First-principles data

Task: estimate the GGA-PBE result for Cd substituting for Ag in BaAg2SnSe4 (I222) (25% Cd).
Answer: cell parameter a 7.210 angstrom, lattice constant b 7.678 angstrom, c-axis lattice parameter 8.565 angstrom and change in cell volume per atom 0.379 %

Task: estimate the rev-vdW-DF2 result for PbNCSCl (P21/m).
Answer: V/N 20.7 Å³/atom
In the lab, PbNCSCl (Pnma) shows a volume of 20.74 Å³/atom (293 K, diffraction).

Task: estimate the r2SCAN meta-GGA result for ZrGeO4 (Cmmm).
Answer: V/N 11.1 Å³/atom
In experiments on ZrGeO4 (I41/a), the volume is 10.41 Å³/atom (diffraction).

Task: estimate the r2SCAN meta-GGA result for cubic SrF2 (Fm-3m).
Answer: V/N 16.2 Å³/atom
In the lab, SrF2 (Fm-3m) shows a volume of 15.54 Å³/atom (diffraction).

Task: estimate the HSE06@PBE result for a freestanding sheet of WMoS4 (Pmma) (2 layers).
Answer: VBM depth below vacuum 5.56 eV

Task: estimate the GGA-PBEsol result for a film with its surfaces parallel to the (001) planes of KI (about 10 Å thick, with Cs for the outermost K).
Answer: VBM depth below vacuum 4.79 eV

Q: What does GGA-PBE give for a (100)-oriented surface of SnSi4CGe4 (Imm2) (5.7 Å film)?
A: The surface formation energy is 0.79 J/m².

Q: What does GGA-PBEsol give for a (10-10)-oriented surface of wurtzite AlSb (11.3 Å film)?
A: The electron affinity is 3.91 eV.
As measured, AlSb (zincblende, F-43m) has an electron affinity of 3.6 eV (300 K).

Task: estimate the PBE+D3 result for a freestanding sheet of γ-GaSe (R3m) (1 layer).
Answer: VBM depth below vacuum 5.78 eV
When GaSe (P-6m2) is measured, the ionisation energy is 5.4 eV (ultraviolet photoemission in ultrahigh vacuum).

Task: estimate the DFT-LDA result for Mn3S2Se (Immm).
Answer: cell parameter a 3.463 angstrom, lattice constant b 4.908 angstrom, c-axis lattice parameter 10.41 angstrom, ρ 5.781 g/cm3, average distance from each atom to its closest neighbor 2.391 angstrom and shortest interatomic distance d_min 2.366 angstrom

Task: estimate the r2SCAN meta-GGA result for a neutral Zr vacancy in Hf2Zr2C3N (R-3m) (32-atom cell).
Answer: average displacement of first-nearest-neighbor atoms away from the defect site 0.088 angstrom and largest displacement of a host atom 0.094 angstrom

Q: What does r2SCAN meta-GGA give for the (10-10) surface of YAuSn (P63mc) (16.3 Å film)?
A: The WF is 4.58 eV.